When the (111) surface of LiAu3 (Pm-3m) (9.2 Å film) is calculated with DFT (PBE), the theoretical VBM–CBM gap is 0.00 eV.

When ordered In0.25Ga0.5Al0.25P (Amm2) is calculated with DFT (PBEsol), the theoretical VBM–CBM gap is 1.26 eV.

In the lab, bulk HfO2 (monoclinic, P21/c) shows a band gap of 5.7 eV. We ran RPBE on the (001) surface of rutile HfO2 (P42/mnm) (8.0 Å film) and found that its theoretical VBM–CBM gap is 3.39 eV.

We ran r2SCAN meta-GGA on a slab cut parallel to the (111) plane of Au-Cu compound AuCu3 (approx. thickness 11 Å, Ag instead of the outermost Cu) and found that its theoretical VBM–CBM gap is 0.00 eV.

We ran DFT (PBE) on FeTeSe(100) surface (Pmn2_1) (t_film = 7.4 Å) (remark: doubtful) and found that its theoretical VBM–CBM gap is 0.00 eV.

We ran HSE06@PBE on cesium palladium platinum selenide (Cs2PdPt2Se4) (Fmmm) and found that its theoretical VBM–CBM gap is 1.68 eV.

When Al3B3N3Sb2P (P-62m) is calculated with vdW-DF-cx, the theoretical VBM–CBM gap is 0.00 eV.

When potassium cadmium oxide (K2Cd2O3) (P2_1/c) is calculated with r2SCAN meta-GGA, the theoretical VBM–CBM gap is 0.95 eV.

When the (100) surface of CsLiTeO4 (I-4) (9.1 Å film) is calculated with PBE+D3(BJ), the theoretical VBM–CBM gap is 2.67 eV.

As measured, Ba2PbO4 (I4/mmm) has a band gap of 1.45 eV (powder, diffuse reflectance). We ran HSE06@PBE on Ruddlesden-Popper Ba2PbO4 and found that its theoretical VBM–CBM gap is 2.26 eV.

When the (100) face of tantalum tungsten germanide (TaWGe4) (Cmmm) (t_film = 7.1 Å) is calculated with DFT (PBEsol), the theoretical VBM–CBM gap is 0.00 eV.

As measured, bulk Ga0.25Al0.75As (alloy, F-43m) has a band gap of 2.0 eV (300 K, indirect, Schottky barrier photoresponse). We ran HSE06@PBE on ordered Ga0.25Al0.75As(010) surface (Cm) (t_film = 6.0 Å) and found that its theoretical VBM–CBM gap is 1.59 eV.